Computed values

r2SCAN run on pyrite-type rhodium diselenide finished: magnetic moment = 0.0 μB/atom
optB88-vdW run on 1T-zirconium disulfide finished: formation energy = -1.7 eV/atom [measured: formation enthalpy -135.3 kcal/mol (298 K)]
r2SCAN0 run on calcite-type nickel carbonate finished: formation energy = -1.7 eV/atom [measured: formation enthalpy -664 kJ/mol (298 K)]
revPBE+D3 run on hexagonal Laves phase zirconium dialuminide finished: volume = 17 Å³/atom
BLYP run on aragonite-type strontium carbonate finished: isotropic shear modulus = 27.5 GPa, isotropic Young's modulus = 70.5 GPa, isotropic Poisson's ratio = 0.281, elastic constant C11 = 70.7 GPa, elastic constant C12 = 27.0 GPa, elastic constant C13 = 34.1 GPa [measured: shear modulus 32 GPa (strontianite (aragonite type), single crystal, 298 K, from single-crystal stiffnesses, Brillouin spectroscopy)]
BEEF-vdW run on awaruite (FeNi3) finished: volume = 11 Å³/atom [measured: volume 11.14 Å³/atom (diffraction)]
PBE+D3 run on β-potassium sulfate finished: isotropic shear modulus = 17.0 GPa, isotropic Young's modulus = 43.4 GPa, isotropic Poisson's ratio = 0.277, elastic constant C11 = 59.8 GPa, elastic constant C12 = 21.8 GPa, elastic constant C13 = 20.1 GPa [measured: shear modulus 17.4 GPa, Young's modulus 44.1 GPa, Poisson's ratio 0.27]
SCAN run on LaAu [Pnma] finished: lattice constant a = 7.613 Å, lattice constant b = 4.826 Å, lattice constant c = 5.894 Å [measured: a = 7.605 Å (single crystal, 295 K, single-crystal X-ray diffraction, on the paper's own axes)]
r2SCAN0 run on chalcopyrite copper gallium sulfide finished: calculated least direct gap = 3.23 eV [measured: band gap 2.43 eV]
vdW-DF3-opt2 run on LaB6 (lanthanum hexaboride) [Pm-3m] finished: isotropic shear modulus = 133 GPa, isotropic Young's modulus = 320 GPa, isotropic Poisson's ratio = 0.202, elastic constant C11 = 480 GPa, elastic constant C12 = 28.2 GPa, elastic constant C13 = 28.2 GPa [measured: Young's modulus 479 GPa (CaB6 type), Poisson's ratio 0.2, C11 474 GPa (single crystal, 200 K, ultrasonic), C12 18.2 GPa (single crystal, 300 K, sound velocity)]
HSEsol run on SrMgSnSe4 [Fdd2] finished: formation energy = -1.2 eV/atom
rev-vdW-DF2 run on Cs2AgInCl6 double perovskite [Fm-3m] finished: lattice constant a = 10.478 Å [measured: a = 10.47 Å (cubic double perovskite (elpasolite), 300 K, powder XRD)]
revPBE run on chalcopyrite zinc germanium phosphide [I-42d] (remark: the highest of several in any direction) finished: LO phonon at Γ = 374 cm⁻¹
BEEF-vdW run on alpha-hafnium finished: lattice constant a = 3.202 Å, lattice constant c = 5.067 Å [measured: a = 3.195 Å]
HSE06 run on BaHo2ZnO5 [Pnma] finished: static dielectric constant = 20 [measured: static permittivity 17.2 (ceramic, at 9.8 GHz)]
vdW-DF-cx run on TiB (titanium monoboride) [Pnma] finished: magnetic moment = 0.0 μB/atom